Simulation summary

| Crystal | Symmetry | Case | Method | Remark | Result | observed |
|---|---|---|---|---|---|---|
| tetragonal Cd2SiGeAs4 | I-4 | neutral As on the Cd site (site 1 of 2), pure-element reservoirs, 32-atom supercell | PBEsol+D3(BJ) | doubtful: it includes the strain energy of another functional's geometry | E_f 1.67 eV | - |
| GeSnSSe | R3m | (11-20) surface, 6.0 Å film | DFT (PBEsol) | - | electron affinity 4.08 eV | - |
| trigonal CuInTe2 | P3m1 | - | RPBE | - | calculated band-gap energy 0.00 eV | CuInTe2 (chalcopyrite, I-42d): band gap 0.95 eV (298 K) |
| LiMg7 | P-6m2 | (11-20) surface, 7.9 Å film | DFT (PBEsol) | doubtful | density of states within about 0.2 eV of the Fermi energy 0.460 states/eV per atom | - |
| cubic CoNi3Si8 | Pm-3m | neutral vacancy on the Si sublattice, calculated in a cell of 24 atoms | DFT-LDA | - | density of states within about 0.4 eV of the Fermi energy 0.282 states/eV per atom | - |
| 2H delafossite CuInO2 | - | - | DFT (PBE) | - | a 3.360 Å; cell length c 11.64 Å; ρ_calc 6.138 g/cm^3; average distance from each atom to its closest neighbor 1.938 Å; minimum distance between any two atoms 1.846 Å | - |
| monoclinic PtPdNi2Si4 | Pm | - | DFT-LDA | - | density of states within about 0.4 eV of the Fermi energy 0.256 states/eV per atom | - |
| orthorhombic Hf2GeN4 | Imma | - | r2SCAN meta-GGA | - | m_e* 0.45 mₑ | - |
| monoclinic FeTi2S2Se2 | C2/m | - | DFT (PBE) | - | calculated band-gap energy 0.00 eV | - |
| cubic RhSn | P2_13 | (001) facet, 7.6 Å thick | DFT (PBEsol) | - | density of states within about 0.2 eV of the Fermi energy 0.593 states/eV per atom | - |
| In2AlAs3 | Imm2 | (010) surface, 6.3 Å film | WC | doubtful: it includes the strain energy of another functional's geometry | surface energy 0.63 J/m^2 | - |
| cubic LaScIr4 | F-43m | neutral vacancy on the Sc sublattice, pure-element reservoirs, 24-atom supercell | PET-OMAD-S (machine-learned potential) | - | E_f 3.03 eV | - |
| trigonal Sc3AlIn2N6 | P31m | neutral N interstitial, calculated in a cell of 36 atoms | r2SCAN meta-GGA | - | maximum host-atom displacement Δr_max 0.224 Å | - |
| tetragonal MgSc2S4 | I4_1/amd | - | r2SCAN meta-GGA | - | calculated maximum gap around the Fermi energy 1.994 eV; calculated electronic gap between occupied and empty levels 1.994 eV | MgSc2S4 (Fd-3m): band gap 3.0 eV (powder, 300 K, optical) |
| hexagonal KZn4AsO3 | P-6m2 | - | MS2 | doubtful: it includes the strain energy of another functional's geometry | E_f -0.87 eV/atom | - |
| triclinic InGa7As8 | P1 | neutral vacancy on the Ga sublattice (site 3 of 7), calculated in a cell of 32 atoms | PBEsol+D3 | - | calculated maximum gap around the Fermi energy 0.212 eV; calculated electronic gap between occupied and empty levels 0.000 eV | - |
| InTe | P63/mmc | sheet, 2 layers | HSE06 hybrid DFT | - | calculated band-gap energy 1.68 eV | InTe (P63/mmc): band gap 1.8 eV (film, 2 layers, scanning tunnelling spectroscopy) |
| NaMgBO3 | C2/c | Ge substituting for B, 25% Ge | DFT (PBE) | - | total spin moment m_s of the cell 1.004 μ_B; largest atomic spin magnetic moment 0.249 μ_B | - |
| L12 Pd3Pt | Pm-3m | - | LAK | - | cell volume per atom 16.2 Å³/atom | - |
| ZrTi2NbN4 | R3m | (11-20) surface, 6.1 Å film | DFT (PBE) | doubtful: it includes the strain energy of another functional's geometry | surface energy 2.44 J/m^2 | - |
| monoclinic ZrTiGeSi3 | C2 | - | PET-OMat-S (machine-learned potential) | - | cell volume per atom 16.0 Å³/atom | - |
| hexagonal La2O3 | P-3m1 | (0001) surface, 6.2 Å film | HSE06@PBE | - | VBM depth below vacuum 6.75 eV | - |
| CdSnO3 | R32 | neutral Sn-on-Cd antisite, 30-atom cell | DFT (PBEsol) | - | calculated electronic gap between occupied and empty levels 0.000 eV | - |
| trigonal TaWMoS6 | P3m1 | - | DFT-LDA | - | density of states within about 0.4 eV of the Fermi energy 0.239 states/eV per atom | - |